Compound	Symmetry	Case	measured	Theory	Remark	Volume per atom [Å³ per atom]
PdPtGeSi	#26	-	-	PBEsol	-	15
Mo2SSe3	#156	biaxially strained by +0.75% in the (0001) plane	-	PBE+D3(BJ)	-	19
Sr2AlBiO6	Fm-3m	-	-	MACE-MPA-0 (machine-learned potential)	-	13
NbRh intermetallic	#51	-	volume 15.25 Å³/atom (diffraction)	r2SCAN	-	16
GaAlSb2	C2/m	-	-	PET-OMAD-S (machine-learned potential)	-	23
SnSiO4	#82	-	-	PBE	-	19
mercury zinc sulfide Hg4ZnS5	#160	-	-	BLYP	-	27
AlGa2SbAs2	#8	-	-	PET-MAD-S 1.6 (machine-learned potential)	-	25
SnSi5Ge6	#6	[100] axis strained uniaxially by +0.8%	-	PBE	-	23
scandium platinum gallium antimonide Sc2Pt8GaSb	#160	pressurized to 3 GPa	-	PET-OMAD-S (machine-learned potential)	-	17
Ag3Cu3Sn2 intermetallic	#166	-	-	MACE-MPA-0 (machine-learned potential)	-	17
strontium hafnium zirconium oxide Sr2HfZrO6	#123	-	-	PBE	-	14
tellurium	#12	-	Te (P3221): volume 33.77 Å³/atom (diffraction)	PET-OMat-S (machine-learned potential)	doubtful: it relaxed to a cell whose proportions differ from the given one's by over 8%	34
CuPb2TeO6	#87	-	-	SevenNet-l3i5 (machine-learned potential)	-	13
Ga5P3AsSb	#8	-	-	PBEsol	doubtful: it relaxed to a cell whose proportions differ from the given one's by over 8%	22
α-quartz silica	-	-	volume 12.54 Å³/atom (diffraction)	PBE	-	13
α-alumina	-	pressurized to 5 GPa	Al2O3 (R-3c) at ambient pressure: volume 8.48 Å³/atom (diffraction)	PET-MAD-S 1.6 (machine-learned potential)	-	8
indium gallium aluminum arsenide InGa2AlAs4	#6	[010] axis strained uniaxially by +2.4%	-	PET-MAD-S 1.6 (machine-learned potential)	-	24
SnGe3Te4	#12	[100] axis strained uniaxially by -3.6%	-	PBEsol	-	27
CsPbF3	Amm2	-	CsPbF3 (Pm-3m): volume 21.77 Å³/atom (diffraction)	SevenNet-0 (machine-learned potential)	-	23
lutetium tantalate	#115	-	LuTaO4 (P2/c): volume 11.92 Å³/atom (diffraction)	rSCAN	-	11
SnWO5	Pmc21	+2% uniaxial strain along [001]	-	PBEsol	-	16
lead hafnium tin oxide Pb2HfSnO6	#107	-	-	AM05	-	14
LaNiPS	P4/nmm	-	-	PBEsol	-	18
NbTaCN	#25	biaxially strained by +1.2% in the (010) plane	-	PBE	-	12
potassium lutetium sulfide	#166	-	volume 24.61 Å³/atom (301 K, diffraction)	rSCAN	-	25
Ta2O5	I4/mmm	-	Ta2O5 (Pmmm): volume 12.73 Å³/atom (diffraction)	MACE-MPA-0 (machine-learned potential)	-	19
magnesium cobalt oxide MgCoO2	#166	-	-	MACE-MPA-0 (machine-learned potential)	-	10
Co2PI	R-3m	-	-	PBEsol	-	15
cadmium cobalt oxide CdCoO2	#47	pressurized to 4.5 GPa	-	SevenNet-l3i5 (machine-learned potential)	-	12
TiZn2 intermetallic	#227	Fd-3m input geometry	TiZn2 (P63/mmc): volume 15.19 Å³/atom (diffraction)	PET-OMat-S (machine-learned potential)	-	15
silver tantalum niobium oxide Ag2TaNbO6	#38	-	-	PBEsol	-	17